In the lab, MgAl2S4 (Pnma) shows a band gap of 4.33 eV (single crystal, 13 K, optical absorption). At the HSEsol level, magnesium thioaluminate in #166 shows a calculated Eg (direct) of 3.153 eV and a hole effective mass (harmonic mean over directions) of 0.913 mₑ.
At the WC level, Mg2ZrTiNi4Bi4 in I-4 shows a calculated Eg (direct) of 0.375 eV.
At the optB88-vdW level, GaBN2 in P-4m2 shows a calculated Eg (direct) of 3.428 eV.
At the HISS+SOC level, C4F4S3 in P-1 shows a calculated Eg (direct) of 4.224 eV and a hole effective mass (harmonic mean over directions) of 4.081 mₑ.
At the RS-DDH level, oxygen in #12 shows a calculated Eg (direct) of 2.960 eV.
According to rev-vdW-DF2, AuTlCl4 in #12 has a calculated Eg (direct) of 1.273 eV.
According to HSE06@PBE, Pb2BiTaO6 in #12 (-3% biaxial strain parallel to (100)) has a calculated Eg (direct) of 3.174 eV.
At the PBEsol level, Pb4Cd2Se3Te3 in #8 (under an applied pressure of 1.5 GPa) shows a calculated Eg (direct) of 0.657 eV.
At the PBEsol level, Ga4BP5 in R3m shows a calculated Eg (direct) of 0.676 eV.
At the HSE06 level, Hg4Zn4S7Se in P3m1 shows a calculated Eg (direct) of 1.068 eV.
At the r²SCAN level, Ba2PbTe3 in #164 shows a calculated Eg (direct) of 2.054 eV.
At the DD-RSH-CAM level, Al7As4Sb3 in #146 (+1.6% axial strain in the [0001] direction) shows a calculated Eg (direct) of 2.307 eV.
According to HSE12, Y6SiC2I6 in C2/m has a calculated Eg (direct) of 1.365 eV.
According to RS-DDH, Cs2Rb2Ag2PAs in #6 has a calculated Eg (direct) of 1.881 eV.
Experiment gives Ca2SnO4 (Pbam) a band gap of 5.05 eV. At the HSE06 level, calcium orthostannate in #139 shows a calculated Eg (direct) of 5.050 eV.
At the TASK level, YRhH6 in #166 shows a calculated Eg (direct) of 2.826 eV.
According to GLLB-SC, Cd3Pb2Se3TeS in #8 has a calculated Eg (direct) of 2.458 eV.
At the r²SCAN level, Li2UO4 in Cmmm shows a calculated Eg (direct) of 2.199 eV.
At the r²SCAN level, BaSrZr2O6 in #25 shows a calculated Eg (direct) of 4.077 eV.
According to HSE06, In3Y4BN8 in #156 (under an applied pressure of 10 GPa) has a calculated Eg (direct) of 1.359 eV.
At the PBEsol level, Zn6SSeTe4 in #156 shows a calculated Eg (direct) of 0.498 eV.
Experimentally, ZnS (P63mc) has a band gap of 3.91 eV (2H, 2 K, gap at Gamma). According to QSGW, hexagonal zinc sulphide has a calculated Eg (direct) of 4.369 eV.
According to TASK, ordered Sn0.125Ge0.125Si0.75 in #82 has a calculated Eg (direct) of 1.032 eV.
At the PBEsol level, Mg10SeSTe8 in #21 shows a calculated Eg (direct) of 2.129 eV.
According to LDA, indium(I) iodide in #225 has a calculated Eg (direct) of 1.231 eV.